DFT results

r2SCANh run on Cu₄B₁₂S₇ in I2₁2₁2₁, no. 24 finished: magnetic moment = 0.00 Bohr magnetons per atom
r2SCAN+U run on CoFe3Sc2O9 in Cm finished: ρ = 4.63 g/cm3
PBE0 run on Li₂ZnHfO₄ in I4̄m2, no. 119 finished: computed band gap = 5.28 eV
HSE06 run on TlI in P6₃/mmc, no. 194 finished: computed band gap = 2.21 eV; vs lab value: TlI (Cmcm): band gap = 2.8 eV
r2SCAN+rVV10 run on Na₄SnSe₄ in P4̄2₁c, no. 114 finished: ρ = 3.68 g/cm3, energy relative to the most stable decomposition products = -32 meV per atom, E_coh = 3.17 eV per atom; vs lab value: Na4SnSe4 (tetragonal): density = 3.607 g/cm³ (single crystal, calculated from X-ray cell)
r2SCAN run on CoNbTe₂ in Pmna, no. 53 finished: magnetic moment = 0.00 Bohr magnetons per atom
r2SCAN+rVV10 run on ArFeF₄ in P2₁/c, no. 14 finished: computed band gap = 1.52 eV
HSE06 run on Sr₂MgSi₂O₇ in P2₁/c, no. 14 finished: volume = 13.7 Å3/atom; vs lab value: Sr2MgSi2O7 (P-421m): volume = 13.81 Å³/atom (293 K, diffraction)
r2SCAN run on EuSO₄ in I4̄2m, no. 121 finished: energy relative to the most stable decomposition products = 14 meV per atom
a study of an altermagnet's splitting in HSE06 (with r2SCAN+U's k-mesh correction) run on FeSeO₄ in Cmcm, no. 63 finished: average altermagnetic spin splitting (HSE06) = 0.007 eV
optB86b-vdW run on NdTe2Se in Cmcm finished: formation energy from the elements = -1.18 eV per atom
HSEsol run on SnGe₂Se₆ in Fdd2, no. 43 finished: computed band gap = 2.53 eV
DD-r2SCANH with spin-orbit coupling run on Na3Tl(PO4)2 in C2/m finished: DD-r²SCANH E_g(min. direct) − E_g(fundamental) = 0.33 eV
r2SCAN+D4 with independent particles and HSE06's gap, at long wavelengths run on GaRhI₆ in F222, no. 22, gap: HSE06, wavelength: 589, thickness: 500 finished: index of refraction n(λ → ∞) at the independent-particle level = 2.60, long-wavelength birefringence in the independent-particle approximation = 0.110
r2SCAN run on Sc₂ZrS₅ in C2/m, no. 12 finished: volume = 22.6 Å3/atom
r2SCAN run on ordered Mg₀.₅Zn₀.₅ in Pm3̄m, no. 221 finished: ρ = 4.29 g/cm3, energy relative to the most stable decomposition products = 55 meV per atom, E_coh = 1.66 eV per atom, Fermi-level density of states = 0.29 per eV per atom
r2SCAN run on Ba₂ZnO₂Cl₂ in I4/mmm, no. 139 finished: volume = 20.4 Å3/atom
r2SCAN run on K₂Ag₂TiS₄ in P4₂/mcm, no. 132 finished: formation energy from the elements = -1.14 eV per atom
r2SCAN fit to orders run on Ba₃Ir₂O₉ in R3̄m, no. 166, transition: Néel finished: Curie–Weiss temperature Θ_CW from exchange parameters fitted to magnetic orderings = -711 K, magnon bandwidth W from a fit to the energies of magnetic configurations = 85 meV, magnon velocity from energy mapping = 44.3 km s⁻¹
PBE run on LaIrSi in P4/nmm, no. 129 finished: magnetic moment = 0.00 Bohr magnetons per atom
r2SCAN run on CeRh6Sb in Fm-3m finished: magnetic moment = 0.00 Bohr magnetons per atom
r2SCAN+rVV10 run on MnSiF₆ in R3̄, no. 148 finished: volume = 11.4 Å3/atom
r2SCAN run on YBeGa in P6̄m2, no. 187, spin polarisation off finished: ρ = 5.05 g/cm3, E_coh = 4.07 eV per atom, Fermi-level density of states = 0.534 per eV per atom
r2SCAN run on GdLuO₃ in Cm, no. 8 (remark: the magnetic order is undecided) finished: magnetic moment = 0.47 Bohr magnetons per atom
r2SCAN run on SrRhSi₃ in I4mm, no. 107 finished: magnetic moment = 0.00 Bohr magnetons per atom
r2SCAN run on KGaF₄ in P6̄, no. 174 finished: K_0 = 24 GPa
HSE06 run on Ag2F in P-4m2 finished: volume = 16.6 Å3/atom; vs lab value: Ag2F (P-3m1): volume = 14.56 Å³/atom (diffraction)
r2SCAN run on LiEu₂CuSb₂ in Pmma, no. 51 finished: ρ = 6.74 g/cm3, energy relative to the most stable decomposition products = 27 meV per atom, E_coh = 3.44 eV per atom, Fermi-level density of states = 0.16 per eV per atom
r2SCAN run on KScP₂O₇ in P312, no. 149 finished: volume = 13.4 Å3/atom; vs lab value: KScP2O7 (P21/c): volume = 14.15 Å³/atom (293 K, diffraction)
r2SCAN+rVV10 run on Zr5Sn2Te2S10 in Cm finished: volume = 25.6 Å3/atom
r2SCAN run on Li4La3Sn4 in Immm finished: formation energy from the elements = -0.77 eV per atom
r2SCAN+rVV10 run on KBaGdWO₆ in F4̄3m, no. 216 finished: shear elastic modulus = 79 GPa, Young's modulus E = 200 GPa